We ran PBEsol+SOC on CoO in P63mc (remark: not the ground state) and found that its maximum spin magnetic moment on a single atom is 1.029 μB and its maximum on-site orbital magnetic moment (absolute value) is 0.072 μB. As measured, CoO (Fm-3m) has an ordered moment of 3.98 μB (for Co, at a low temperature).
When Cs2RbCrF6 in Fm-3m is calculated with r2SCAN meta-GGA, the maximum spin magnetic moment on a single atom is 2.552 μB.